cubic CdTe was studied in HSE06@PBE, where its calculated energy band gap equals 1.26 eV. Experimentally, it has a band gap of 1.49 eV (300 K). Within HSE06, copper aluminum iodide (CuAlI4) in C2/m, monoclinic is found to have a calculated energy band gap of 1.44 eV. Within PBE0@PBE, Sn2GeSiO8 in I-4, tetragonal is found to have a calculated energy band gap of 4.13 eV. A two-dimensional structure of Pd3P2S8 in P-3m1, trigonal (3 layers thick) was studied in HSE06@PBE, where its calculated energy band gap equals 2.63 eV. When Pd3P2S8 (P-3m1) is measured, the optical gap is 2.57 eV (nanostructure, 2 layers, UV-Vis absorption onset). Within LDA, LiNbO3 in C2/c is found to have a calculated energy band gap of 3.60 eV. As measured, LiNbO3 (R3c) has an optical gap of 3.9 eV (single crystal). Within PBEsol, wurtzite Si0.5Ge0.5 in P6_3mc, hexagonal is found to have a calculated energy band gap of 0.34 eV. When Si0.5Ge0.5 (alloy, amorphous) is measured, the optical gap is 1.45 eV (film, hydrogenated a-Si,Ge:H, about 50 at.% Ge, glow discharge, Tauc plot). magnesium cadmium mercury oxide (MgCdHgO3) in Cm, monoclinic was studied in PBEsol, where its calculated energy band gap equals 0.00 eV. Within HSE06+D3(BJ), ordered In0.4Ga0.6As in C2, monoclinic is found to have a calculated energy band gap of 0.94 eV. Experiment gives In0.4Ga0.6As (alloy, F-43m) a band gap of 0.9 eV (polycrystal, direct, n-type, extrapolated to 0 K, optical absorption). Within r²SCAN, inverse Heusler Mn2RuSi in F-43m (remark: doubtful) is found to have a calculated energy band gap of 0.00 eV. beryllium aluminum gallium oxide (BeAlGaO4) in P2_1/m, monoclinic was studied in HSE06+D4, where its calculated energy band gap equals 5.13 eV. The (010) surface plane of mohite (Cu2SnS3) (11.4 Å thick) was studied in PBEsol (remark: doubtful: the gap is so narrow that the bands may be crossed or inverted), where its calculated energy band gap equals 0.08 eV. A two-dimensional structure of ordered PbSe0.125S0.875 was studied in HSE06@PBE, where its calculated energy band gap equals 2.21 eV. Within HSE06@PBE, the ordered Ga0.5Al0.5N(11-20) surface in P3m1, trigonal (9.4 Å thick) is found to have a calculated energy band gap of 3.64 eV. The (100) surface plane of hafnium titanium copper germanide (HfTiCu2Ge2) in I4mm, tetragonal (3.7 Å thick) was studied in RPBE, where its calculated energy band gap equals 0.00 eV. Within HSE06, NaPO2 in Imm2, orthorhombic is found to have a calculated energy band gap of 3.24 eV. the Cs3BrI2(110) surface in P4/mmm, tetragonal (12.5 Å thick) was studied in HSE06@PBE, where its calculated energy band gap equals 4.59 eV. NiPS4 in C2/m was studied in LDA, where its calculated energy band gap equals 0.00 eV. Within GFN1-xTB (tight binding), a sheet of Mo2WS3Se3 is found to have a calculated energy band gap of 1.41 eV. Within vdW-DF-C09, YHfNi4 in F-43m is found to have a calculated energy band gap of 0.00 eV. A (110)-oriented film of potassium fluoride (KF) (about 11 Å thick, with sodium in place of the outermost potassium) was studied in PBE, where its calculated energy band gap equals 4.66 eV. Within WC, a (0001)-oriented film of ordered Mg0.75Cd0.25 (about 10 Å thick, with gold in place of the outermost cadmium) is found to have a calculated energy band gap of 0.00 eV. Within PBEsol, MgGeNP in P3m1, trigonal is found to have a calculated energy band gap of 1.31 eV. A sheet of GeSb2Te4 in R3m (1 layer) was studied in HSE06, where its calculated energy band gap equals 0.64 eV. Within HSE06, a (11-20)-oriented film of magnesium telluride (MgTe) (film thickness ~9 Å) is found to have a calculated energy band gap of 3.51 eV. Within HSE03, SnSSe in P2_1/m, monoclinic is found to have a calculated energy band gap of 1.12 eV. Measurements on SnSSe (alloy, P-3m1) find a band gap of 1.59 eV (nanostructure, diffuse reflectance). Within r²SCAN, Ge3C in P3m1 is found to have a calculated energy band gap of 0.00 eV. Within LDA, a (100) film of WRuO4 (about 10 Å thick ({110} on the underlying tetragonal axes), with Se for the outermost O) is found to have a calculated energy band gap of 0.00 eV. A two-dimensional structure of ordered InSe0.5S0.5 in Cm, monoclinic (number of layers: 1) was studied in HSE06@PBE, where its calculated energy band gap equals 2.54 eV. BaPSe3 in P21/c was studied in PBE+D3, where its calculated energy band gap equals 2.12 eV. Within PBE, GeSnSi2O8 in P3 is found to have a calculated energy band gap of 2.77 eV. Within HSE06@PBE, the (100) surface of HfO2 in Pca21 (10.4 Å film) is found to have a calculated energy band gap of 5.91 eV. In the lab, bulk HfO2 (phase not stated) shows a band gap of 5.65 eV (300 K). wolframite-type ScTaO4 in P2/c was studied in LDA, where its calculated energy band gap equals 4.07 eV.